α-Mg3Sb2, at p = 1 GPa
functional: GGA-PBEsol
bulk modulus: 50 GPa
lab value: Mg3Sb2 (trigonal CaAl2Si2-type, P-3m1) at ambient pressure: bulk modulus 38 GPa (300 K, equation of state fit to powder XRD)